Within r²SCAN, the (111) Ag surface (Fm3̄m) (12.0 Å film) is found to have a WF of 4.41 eV. Experimentally, it has a work function of 4.72 eV (fcc, (111) face, photoelectric measurement).